DFT results

- ferroelectric orthorhombic HfO2: DFT-r2SCAN bulk modulus B 222 GPa, shear modulus μ 119 GPa, tensile modulus 302 GPa [experiment: HfO2 (P21/c): shear modulus 109.2 GPa (powder, sonic resonance at room temperature); HfO2 (PbCl2 type, Pnma): bulk modulus 340 GPa; HfO2 (monoclinic, P21/c): Young's modulus 240 GPa (298 K)]
- Rb2LiAlF6 (space group Fm-3m): DFT-PBEsol bulk modulus B 48 GPa, shear modulus μ 17 GPa, tensile modulus 45 GPa
- MnB2O4 (space group I-4): r2SCAN+U bulk modulus B 184 GPa, shear modulus μ 94 GPa, tensile modulus 241 GPa
- K3As7 (space group R3m): r2SCAN+rVV10 bulk modulus B 15 GPa, shear modulus μ 6 GPa, tensile modulus 16 GPa
- Si3N4 (space group P2/m): DFT-r2SCAN bulk modulus B 172 GPa, shear modulus μ 95 GPa, tensile modulus 241 GPa [experiment: Si3N4 (phase not stated): Young's modulus 300 GPa (298 K); Si3N4 (β, P63/m): bulk modulus 234 GPa, shear modulus 123 GPa]
- Zr4PtSi4 (space group C2/m): DFT-r2SCAN bulk modulus B 163 GPa, shear modulus μ 100 GPa, tensile modulus 249 GPa
- U2Ta6N7 (space group Fm-3m): DFT-r2SCAN bulk modulus B 308 GPa, shear modulus μ 117 GPa, tensile modulus 310 GPa
- Mg2NiRu3Sn2 (space group R3m): DFT-r2SCAN bulk modulus B 163 GPa, shear modulus μ 90 GPa, tensile modulus 227 GPa
- baddeleyite TiO2: DFT-r2SCAN bulk modulus B 186 GPa, shear modulus μ 99 GPa, tensile modulus 251 GPa [experiment: bulk modulus 290 GPa (powder, high-pressure X-ray diffraction); TiO2 (phase not stated): shear modulus 115 GPa; TiO2 (rutile, P42/mnm): Young's modulus 283 GPa (ceramic)]
- Mg3BN3 (space group P63/m): DFT-r2SCAN bulk modulus B 142 GPa, shear modulus μ 96 GPa, tensile modulus 235 GPa
- Mg3Zr2N3 (space group I4/mmm): DFT-r2SCAN bulk modulus B 119 GPa, shear modulus μ 95 GPa, tensile modulus 225 GPa
- Sb2O5 (space group Cc): DFT-PBEsol bulk modulus B 31 GPa, shear modulus μ 15 GPa, tensile modulus 39 GPa
- NaYTeSe (space group P3m1): r2SCAN+rVV10 bulk modulus B 39 GPa, shear modulus μ 21 GPa, tensile modulus 54 GPa
- half-Heusler ZrPtSn: DFT-r2SCAN bulk modulus B 146 GPa, shear modulus μ 70 GPa, tensile modulus 182 GPa
- K2W3Mo3Se6 (space group P-6): r2SCAN+rVV10 bulk modulus B 42 GPa, shear modulus μ 25 GPa, tensile modulus 62 GPa
- Li5Cu3Re8O32 (space group P3): DFT-r2SCAN bulk modulus B 6 GPa, shear modulus μ 2 GPa, tensile modulus 4 GPa
- Ba2Ac3As4 (space group R-3m): DFT-r2SCAN bulk modulus B 27 GPa, shear modulus μ 10 GPa, tensile modulus 28 GPa
- SiO2 (space group P-4m2): DFT-r2SCAN bulk modulus B 91 GPa, shear modulus μ 18 GPa, tensile modulus 51 GPa [experiment: SiO2 (amorphous): Young's modulus 76 GPa (293 K); SiO2 (amorphous, vitreous silica): shear modulus 31.3 GPa; SiO2 (rutile type, P42/mnm): bulk modulus 306 GPa (single crystal, Brillouin scattering)]
- Zr4TcB2As (space group I4/mcm): DFT-r2SCAN bulk modulus B 168 GPa, shear modulus μ 106 GPa, tensile modulus 262 GPa
- Zr3Ni2Al9Si2 (space group I4/mmm): DFT-r2SCAN bulk modulus B 123 GPa, shear modulus μ 73 GPa, tensile modulus 183 GPa